DFT results

Q: What does rVV10 give for a freestanding sheet of In₃AlGa₂Se₆ (biaxial in-plane strain ε = +4.8%) (remark: doubtful)?
A: The electron affinity χ is 5.2 eV.

Q: What does DFT-PBE give for WVSe₄ (Cmmm, No. 65) (remark: without LO-TO splitting)?
A: The ω_max(Γ) is 288 1/cm.

Q: What does AM05 give for Ti₃Mn₃Sn₂ (P6̄m2, No. 187)?
A: The formation energy per atom is -0.1 eV atom⁻¹.

Q: What does DFT-PBEsol give for Cu2CdSnO4 (P-3m1)?
A: The formation energy per atom is -0.8 eV atom⁻¹.

Task: estimate the HSE06@PBE result for Cs₂TlBiI₆ (Fm3̄m, No. 225).
Answer: calculated VBM–CBM gap 1.8 eV

Task: estimate the DFT-PBEsol result for NaZn4As3 (P4/mmm).
Answer: formation energy per atom -0.2 eV atom⁻¹

Q: What does PET-OMat-S (machine-learned potential) give for GaAlN2 (P3m1) (+0.5% biaxial strain in the (0001) plane)?
A: The strain energy Es is 0.730 meV per atom and the average of the two in-plane principal stresses (tension taken as positive) is 2.074 GPa.

Q: What does SevenNet-0 (machine-learned potential) give for Zr₆NiTe₂ (P6̄2m, No. 189) (ε_biax = +1.2% in the (0001) plane)?
A: The mean atomic volume is 22 Å³ per atom.

Task: estimate the PET-MAD-S 1.6 (machine-learned potential) result for In₄GaAlAs₆ (P3m1, No. 156).
Answer: mean atomic volume 27 Å³ per atom

Q: What does PET-OMat-S (machine-learned potential) give for AgZrS₂ (R3m, No. 160) (at the lattice parameters of LiZrS₂)?
A: The frequency of the lowest Γ-point optical mode (negative values denote imaginary frequencies) is 67.34 1/cm.

Task: estimate the DFT-HSE06 result for tetragonal PTO (ε_biax = +2.4% in the (100) plane).
Answer: calculated VBM–CBM gap 2.9 eV

Task: estimate the DFT (LDA) result for NaBrF (I4/mmm, No. 139).
Answer: orientationally averaged effective hole mass (harmonic average) 1.014 m_0

Task: estimate the DFT-r2SCAN result for ReO3-type tungsten(VI) oxide.
Answer: mean atomic volume 14 Å³ per atom
Measurements on WO3 (P21/c) find a volume of 13.24 Å³/atom (diffraction).

Task: estimate the PET-OMat-S (machine-learned potential) result for MoIr₉ (P6̄m2, No. 187).
Answer: formation energy per atom 0.0 eV atom⁻¹

Q: What does DFT (LDA) give for GeBi4Te7 (P-3m1)?
A: The mean atomic volume is 31 Å³ per atom.

Q: What does rVV10 give for WReTe₄ (P6̄m2, No. 187) (P = 3 GPa)?
A: The cell length a is 3.599 Å, the c lattice constant is 13.46 Å, the mass density is 9.683 g/cm3, the average nearest-neighbour interatomic distance is 2.736 Å and the average W-site bond length (6 nearest neighbors) is 2.761 Å.

Q: What does PET-OMAD-S (machine-learned potential) give for ordered NbAs₀.₅P₀.₅ (Imm2, No. 44)?
A: The frequency of the lowest Γ-point optical mode (negative values denote imaginary frequencies) is 149.9 1/cm.

Task: estimate the revPBE result for K2CrAgBr6 (Fm-3m).
Answer: calculated VBM–CBM gap 0.7 eV

Task: estimate the GFN1-xTB (tight binding) result for CuPt-ordered GaP₀.₅As₀.₅.
Answer: bulk modulus K 63 GPa

Task: estimate the DFT-PBE result for Li₂MnFeO₄ (I4̄m2, No. 119) (-1% strain applied along the [110] axis).
Answer: DOS near EF (about ±0.2 eV) 0.474 states/eV per atom, spin polarisation near the Fermi level -45.52 %, largest single-site spin moment (m_max) 3.728 μ_B, strain energy Es 0.800 meV per atom and uniaxial normal stress (compression negative) -2.238 GPa

Task: estimate the DFT-PBEsol result for chalcopyrite BeSnAs₂ (uniaxial [110] strain of +1%, laterally clamped).
Answer: calculated VBM–CBM gap 0.6 eV

Task: estimate the PET-OMat-S+D3(BJ) (machine-learned potential) result for AuScBr₄ (C2/m, No. 12).
Answer: formation energy per atom -1.3 eV atom⁻¹

Task: estimate the RPBE result for IrPtSi2 (P21/m) (-0.75% biaxial strain in the (100) plane).
Answer: calculated VBM–CBM gap 0.0 eV

Task: estimate the DFT (LDA) result for 24R-silicon carbide (R3m, No. 160) (+1.5% strain applied along the [112̄0] axis).
Answer: calculated VBM–CBM gap 1.6 eV
Measurements on unstrained SiC (24-layer polytype, R3m) find a band gap of 2.73 eV (optical).

Q: What does DFT-PBEsol give for ordered In₀.₆Al₀.₄P (I4̄m2, No. 119) (ε_biax = +2% in the (001) plane, all other strains zero)?
A: The average nearest-neighbour interatomic distance is 2.492 Å, the shortest P–neighbor distance in the first coordination shell is 2.426 Å and the first-shell P bond distance (max.) is 2.565 Å.

Task: estimate the rSCAN result for HfWCN (P3m1) (remark: doubtful: it includes the strain energy of another functional's geometry).
Answer: formation energy per atom -0.7 eV atom⁻¹

Task: estimate the DFT-HSE06 result for K2PbO3 (Cmcm).
Answer: calculated direct band gap 2.615 eV

Q: What does GLLB-SC give for BaPbTi2O6 (Fm-3m)?
A: The calculated VBM–CBM gap is 3.5 eV.

Q: What does GW (G0W0@PBE) give for alpha-cristobalite-like carbon dioxide (ε_biax = -2.4% in the (001) plane)?
A: The calculated VBM–CBM gap is 9.7 eV.

Task: estimate the optB86b-vdW result for CaS3 (Pmm2) (remark: doubtful: the k-mesh, or the interpolation on it, may be too coarse).
Answer: mean atomic volume 21 Å³ per atom

Task: estimate the DFT-PBEsol result for GeSb₂Se₂Te₂ (Imm2, No. 44) (P = 0.5 GPa).
Answer: mean atomic volume 28 Å³ per atom

Task: estimate the revPBE result for IrNi₃Ge₂Si₂ (Pm, No. 6) (ε_biax = +3% in the (001) plane).
Answer: mean atomic volume 14 Å³ per atom